Calculated properties

formula & space group & system & method & remark & result & experiment \\
\hline
Er3CuSiS7 & P63 & (11-20) surface, ending in Er over ErS, from the bulk band edges & HSE06 & 4f levels left out & electron affinity (EA) 2.23 eV & - \\
orthorhombic YGaS$_3$ & Ama2 & Ga$_\text{S}$, Wyckoff site 4b, x = 0.25, y = 0.07, z = 0.71 & r2SCAN+rVV10 with HSE06 band edges & - & number of singly occupied orbitals in the +3 charge state 0.00; number of singly occupied orbitals in the +1 charge state 0.00; number of singly occupied orbitals in the 0 charge state 1; number of singly occupied orbitals in the -1 charge state 0.00; number of singly occupied orbitals in the -2 charge state 1 & - \\
6H-BaFeO$_3$ & - & - & r2SCAN+U & - & volume 12.8 Å³/atom & BaFeO3 (R3m): volume = 13.08 Å³/atom (293 K, diffraction) \\
LuNi$_x$Rh$_{1-x}$O$_3$ (x = 0.5) & Pnma & substitutionally disordered alloy & r2SCAN+U & - & E$_{form}$ -2.50 eV/atom & - \\
orthorhombic Cu$_2$SiSeS$_2$ & Imm2 & Va$_\text{S}$, in the growth regime where the defect forms most readily & r2SCAN with HSE06 band edges & - & defect formation energy E^f for a mid-gap Fermi level 1.61 eV & - \\
BaFe4O7 & P63/m & (10-10) surface, ending in BaFe2O4 over Fe4O6 & r2SCAN+U & - & outward displacement of the outermost Ba atoms relative to the slab centre -0.16 Å; outward displacement of the outermost Fe atoms relative to the slab centre -0.26 Å; outward displacement of the outermost O atoms relative to the slab centre 0.00 Å & - \\
monoclinic In$_2$Se$_3$ (indium(III) selenide) & Cc & In$_\text{Se}$, 4a position (0.12, 0.42, 0.35), optimal growth conditions for forming this defect & r2SCAN+rVV10 with HSE06 band edges & further charges may be stable & defect formation energy E^f for a mid-gap Fermi level 1.02 eV & - \\
Au2Sb3Xe2F19 & P-1 & (01-1) surface, ending in half a plane of F over F, half a plane of F and Sb, from the bulk band edges & r2SCAN+rVV10 & - & electron affinity (EA) 7.72 eV & - \\
ferroelectric LiTaO3 & R3c & W on Ta's site & DD-RSH-CAM & - & spectral width of the emission at T = 300 K (h⁺ capture, initial q = 0) 0.83 eV & - \\
monoclinic MnSe$_2$O$_5$(001) surface & C2/c & top layer Se, then O & r2SCAN+U & - & surface energy 0.25 J m-2 & - \\
monoclinic Mg$_3$TeSe$_2$(33$\bar{1}$) surface & Cc & top layer Mg, then Mg$_2$TeSe$_2$, from the bulk band edges & r2SCAN+rVV10 & - & electron affinity (EA) 3.25 eV & - \\
orthorhombic MnFe$_3$O$_5$(001) surface & Cmcm & top layer MnO, then O, from the bulk band edges & HSE06 & - & electron affinity (EA) 3.40 eV & - \\